DFT results

At the PBE+D3(BJ) level, Sn₂VS₆ [P3̄m1] (-3% uniaxial deformation along [112̄0], cell otherwise fixed) shows a magnetic moment of 0.1 Bohr magnetons per atom. According to HSE06, CoLiCsF₄ [P4/mmm] has a magnetic moment of 0.0 Bohr magnetons per atom. At the r2SCAN level, InMnLi₂F₇ [Imma] shows a magnetic moment of 0.0 Bohr magnetons per atom. At the PBE level, SnCoCu₂Te₄ [C2] shows a magnetic moment of 0.0 Bohr magnetons per atom. At the LAK level, TiCrCN [Cm] (uniaxial strain ∥ [010]: +2.4%) shows a magnetic moment of 0.0 Bohr magnetons per atom. According to r2SCAN, V₃NiSrO₈ [R3̄m] has a magnetic moment of 0.4 Bohr magnetons per atom. According to PBEsol, Cu₃NiPt₂ [P3̄m1] has a magnetic moment of 0.1 Bohr magnetons per atom. At the PBEsol level, Ti₂VHfO₈ [Cmmm] (cell parameters taken from HfNbTi₂O₈) shows a magnetic moment of 0.1 Bohr magnetons per atom. At the LDA level, AuNiMn₂Sb₂ [R3m] (4 GPa) shows a magnetic moment of 1.5 Bohr magnetons per atom. At the LAK level, Ru₂PbBaO₆ [P4₂/mcm] shows a magnetic moment of 0.4 Bohr magnetons per atom. At the PBE level, a sheet of VSSe shows a magnetic moment of 0.3 Bohr magnetons per atom. According to PBEsol, Fe4CoPtNi4 [Pm] (+4.5% biaxial strain in the (001) plane, other dimensions held) has a magnetic moment of 1.6 Bohr magnetons per atom. At the PBEsol level, WVS3Te [P3m1] (on the lattice of WMoS3Te) shows a magnetic moment of 0.1 Bohr magnetons per atom. According to LDA, tau-Co₂₁Ta₂B₆ has a magnetic moment of 0.6 Bohr magnetons per atom. According to PBE+U, AlAu₃EuGe₆ [R3̄c] has a magnetic moment of 0.6 Bohr magnetons per atom. According to r2SCAN, a nanosheet of CrCl₃ (cell parameters taken from CrBr₃) has a magnetic moment of 0.8 Bohr magnetons per atom. According to optB86b-vdW, Sn₄Mn₆ScGe₂ [P6/mmm] has a magnetic moment of 0.9 Bohr magnetons per atom. According to PBEsol, NbVAs₂Cl₂ [P2/m] (ε_biax = +3% in the (010) plane) has a magnetic moment of 0.0 Bohr magnetons per atom. At the PBE level, TaCrC2 [P3m1] (on the lattice of TaCrN2) shows a magnetic moment of 0.4 Bohr magnetons per atom. According to PBEsol, K2NiF4-type NiLa₂O₄ has a magnetic moment of 0.1 Bohr magnetons per atom. According to WC, α′-FeCo (uniaxial strain ∥ [110]: -1%) has a magnetic moment of 2.3 Bohr magnetons per atom. Experiment gives unstrained FeCo (CuZn type, Pm-3m) a saturation moment per atom of 2.35 μB (0 K, ordered state). According to HSE06, BiFeSrBaO₆ [F4̄3m] (2 GPa) (remark: not the ground state) has a magnetic moment of 0.3 Bohr magnetons per atom. According to PBE, Sc2NiZn [P63cm] has a magnetic moment of 0.0 Bohr magnetons per atom. At the PBEsol level, L10 PtFe [P4/mmm] shows a magnetic moment of 1.6 Bohr magnetons per atom. Experiment gives it a net moment of 1.7 μB/atom.